Calculated properties

crystal & space group & case & measured & functional & calculated band gap [eV] \\
\hline
CaZn2Al2 & - & (100) film, about 8 Å thick, with Si for the outermost Al & - & DFT-HSE06 & 0.0 \\
Hf2WSi2 & P4/mbm & (100) surface, 9.9 Å film & - & r2SCAN+SOC & 0.0 \\
ordered GeSe$_{0.25}$Te$_{0.75}$ & Pm & - & - & DFT-PBEsol & 0.2 \\
CaMg$_2$Rh & Pnma & - & - & r2SCAN+SOC & 0.0 \\
PbS$_2$ & - & (010)-oriented slab, t ≈ 10 Å, outermost Pb atoms replaced with Sn & - & rMS-RPBEl & 0.6 \\
HfO$_3$Pb & P2$_1$/m & (010) facet, 5.1 Å thick film & bulk HfO3Pb (perovskite, Pbam): band gap = 3.4 eV (optical measurement) & DFT-r2SCAN & 3.6 \\
MgSnP2O8 & C2/m & - & - & DFT-PBEsol & 2.9 \\
ordered SnS$_{0.2}$Se$_{0.8}$ & I4/mmm & (100) facet, 4.2 Å thick film & - & DFT-HSE06 & 1.8 \\
FeSc$_4$Zn$_3$ & P4/mmm & (110) facet, 4.5 Å thick film & - & DFT-HSE06 & 0.0 \\
Ir$_3$Zn & P$\bar{6}$m2 & (11$\bar{2}$0) facet, 5.4 Å thick film & - & DFT-PBEsol & 0.0 \\
O$_{15}$Sb$_2$Sr$_5$Ta$_2$ & P3m1 & - & - & LAK & 3.8 \\
AlBaIrO$_6$ & P312 & - & - & DFT-r2SCAN & 0.0 \\